formula; symmetry; case; functional; remark; work function [eV]; lab value
SnSi₂CGe₂; #119; (100) surface, slab thickness = 5.5 Å; r2SCAN meta-GGA; -; 5.0; -
CoNiCu; #44; (010) surface, slab thickness = 7.2 Å; GGA-PBEsol; -; 4.5; -
Na6ZnGe2; C2/m; (010) surface, 10.4 Å film; r2SCAN+D3(BJ); doubtful; 3.1; -
W₂Mo; #139; (001) surface, slab thickness = 9.4 Å; GGA-PBEsol; -; 4.3; -
orthorhombic IrSi; -; (001) surface, slab thickness = 9.4 Å; GGA-PBEsol; -; 4.8; IrSi (Pnma): work function 5.08 eV (photoemission in UHV)
NbAs₂; #12; (110) surface, slab thickness = 9.3 Å; MS2; -; 4.9; -
NiAgIn₃; #156; (112̄0) surface, slab thickness = 9.3 Å; GGA-PBE; -; 4.2; -
CdHgPCl; R3m; sheet, 2 layers; PBEsol+D3(BJ); doubtful: the k-mesh, or the interpolation on it, may be too coarse; 4.4; -
HfZr2TaS8; -; neutral S vacancy (site 2 of 4) in a sheet, 24-atom cell; GGA-PBE; -; 5.2; -
MoReS₂Te₂; #44; (110) surface, slab thickness = 15.1 Å; r2SCAN meta-GGA; -; 4.8; -
Al₈Te₄SeS₃; -; point defect V(Al)⁰ (site 3 of 4) in a sheet, 32-atom supercell; GGA-PBEsol; doubtful; 4.8; -
SrBiS₂F; -; point defect As(S) (4-fold site) in a sheet, 12.5% As-doped; WC; doubtful; 5.3; -
FeCo₂Pt₃; #12; (010) surface, slab thickness = 3.8 Å; WC; -; 4.9; -
AgCuAl; Imm2; (100) surface, 9.1 Å film; r2SCAN meta-GGA; -; 4.3; -
Cu₂GeTe₃; #44; (100) surface, slab thickness = 8.5 Å; r2SCAN meta-GGA; -; 5.0; -
alpha-Zr; #194; (112̄0) surface, slab thickness = 11.1 Å; r2SCAN meta-GGA; -; 3.0; Zr (hcp, P63/mmc): work function 4.1 eV (298.15 K)
C; #69; sheet, 3L; GGA-PBEsol; doubtful; 4.5; C (graphene, P63/mmc): work function 4.6 eV (monolayer)
HfMoN₂; #187; (112̄0) surface, slab thickness = 8.9 Å; BLYP; -; 3.3; -
VTaC₂; -; (11-20) film, thickness ≈ 9 Å, indexed as {110} in the underlying cubic cell; WC; -; 3.9; -
InCu₃O₂; #166; (0001) surface, slab thickness = 9.7 Å; GGA-PBEsol; -; 4.7; -
CaGa; #63; (100) surface, slab thickness = 3.9 Å; vdW-DF-cx; -; 1.5; -
TiZrNTe₂; #160; sheet, 2L; PBE+D3(BJ); doubtful; 4.3; -
TiCoCuAl; #99; (110) surface, slab thickness = 5.9 Å; r2SCAN+rVV10; -; 4.4; -
TaW; #65; (100) surface, slab thickness = 8.1 Å; GGA-PBE; -; 4.0; -